Computed values

When ZrSiC₂ in Cm (at 6 gigapascals) is calculated with HSE06@PBE, the theoretical min. direct gap is 0.800 eV.
When SnCr₃N in R-3m (biaxially strained by -3% in the (11-20) plane, cell otherwise fixed) is calculated with GGA-PBE, the N(E) within ~0.4 eV of EF is 0.949 states/eV per atom, the highest spin moment of any atom is 1.224 μ_B, the elastic strain energy is 31.50 meV per atom and the avg. in-plane stress (+ = tension) is -14.41 GPa.
We ran GGA-PBEsol on MoW in R-3m (at 9 gigapascals) and found that its atomic volume is 15 Å³/atom.
We ran HSE06+D3(BJ) on KCsBr₂ in P-3m1 (under biaxial strain of +0.75% in the (0001) plane) and found that its theoretical min. direct gap is 5.548 eV.
When 8H-SiC in P63mc is calculated with r²SCAN+D3(BJ), the hole conductivity effective mass (directional harmonic mean) is 0.610 m0. Experiment gives SiC (6H, P63mc) a hole mass of 1 m_e.
We ran GGA-PBE on monoclinic ZrO2 in P21/c (-1.6% biaxial strain in the (100) plane) and found that its maximum first-shell bond length around zirconium is 2.255 Å and its out-of-plane strain normal to (100) is 1.204 %.
We ran GGA-PBE on aluminium and found that its N(E) within ~0.2 eV of EF is 0.395 states/eV per atom, its average Fermi velocity is 15.12 10⁵ m/s, its Voigt–Reuss–Hill shear modulus is 30.92 GPa, its Young's modulus E in the Hill approximation is 81.93 GPa, its stiffness matrix element C11 is 113.2 GPa and its stiffness matrix element C12 is 60.31 GPa. When it is measured, the shear modulus is 25 GPa, the Young's modulus is 69 GPa (wire), the C11 is 106.8 GPa (fcc, single crystal) and the C12 is 60.4 GPa (at room temperature, on a single crystal).
We ran GGA-PBE on zinc-blende boron monoarsenide and found that its lattice constant a is 4.820 Å, its ρ_calc is 5.087 g/cm^3, its average nearest-neighbor distance is 2.087 Å, its smallest first-neighbour distance of boron is 2.087 Å and its maximum first-shell bond length around boron is 2.087 Å. Experiment gives BAs (F-43m) a = 4.783 Å (zincblende, single crystal) and a density of 5.22 g/cm³.
We ran GGA-PBE on GaInPAs in R3m (under biaxial strain of +0.5% in the (0001) plane) and found that its minimum optical phonon frequency ω_min at the Γ point (imaginary modes negative) is 56.32 cm⁻¹.
When magnetite (Fe3O4) in Fd-3m (-1% uniaxial strain along [001]) is calculated with DFT-LDA, the total magnetic moment per atom is 0.6 μB/atom. As measured, unstrained Fe3O4 (inverse spinel, Fd-3m) has a saturation moment per atom of 0.57 μB (0 K, rounded value).
We ran GGA-PBE on Na2HgO2 in I4/mmm (+2.4% biaxial strain in the (001) plane) and found that its me* is 0.56 m0.
When WNbCSi in Pmm2 is calculated with GGA-PBEsol, the atomic volume is 13 Å³/atom.
When SnFCl in P4/nmm is calculated with HSE06 hybrid DFT, the theoretical min. direct gap is 3.896 eV.
When matlockite-type SrFCl is calculated with GW (G₀W₀@PBE), the theoretical VBM–CBM gap is 8.7 eV.
When NaNbO3 in Pna21 is calculated with PBE0@PBE, the theoretical min. direct gap is 5.370 eV. Experimentally, NaNbO3 (Pbcm) has a smallest direct gap of 4.45 eV (295 K, spectroscopic ellipsometry).
When rock-salt TiC in Fm-3m (+2% biaxial strain in the (111) plane) is calculated with GGA-PBE, the density of states at the Fermi energy is 0.159 states/eV per atom, the elastic strain energy is 12.98 meV per atom and the avg. in-plane stress (+ = tension) is 9.940 GPa.
We ran SevenNet-l3i5 (machine-learned potential) on SrAg2Ge2 in I4/mmm and found that its atomic volume is 22 Å³/atom. Measurements on SrAg2Ge2 (I4/mmm) find a volume of 21.49 Å³/atom (diffraction).
We ran DFT-LDA on CaZn3O4 in Amm2 (-1% biaxial strain in the (010) plane) and found that its theoretical min. direct gap is 1.465 eV.
We ran MACE-MPA-0 (machine-learned potential) on Sr₂Cs₅As₃ in I4/mmm and found that its bulk modulus B0 is 17 GPa.
We ran PET-OMAD-S (machine-learned potential) on WTi₃Si₈ in Amm2 (+2% [100] uniaxial strain) and found that its elastic strain energy is 2.873 meV per atom and its uniaxial stress (tension positive) is 3.294 GPa.
When Ni₂OSCl₂ in Pmm2 is calculated with revTPSS, the theoretical VBM–CBM gap is 0.0 eV.
We ran SevenNet-0 (machine-learned potential) on ZrHfCSe in R3m (under biaxial strain of +1.2% in the (0001) plane) and found that its elastic strain energy is 3.547 meV per atom and its avg. in-plane stress (+ = tension) is 2.855 GPa.
We ran GGA-PBEsol on a sheet of Ge2SSe (-1.2% biaxial strain in its plane) and found that its average nearest-neighbor distance is 2.445 Å, its thickness excluding van der Waals radii is 2.499 Å, its smallest first-neighbour distance of germanium is 2.369 Å and its maximum first-shell bond length around germanium is 2.914 Å.
When Si₂GeSn in R3m is calculated with r2SCAN meta-GGA, the lattice constant a is 4.089 Å, the unit cell dimension c is 20.08 Å, the ρ_calc is 4.240 g/cm^3, the average nearest-neighbor distance is 2.456 Å, the smallest first-neighbour distance of silicon is 2.402 Å and the maximum first-shell bond length around silicon is 2.600 Å.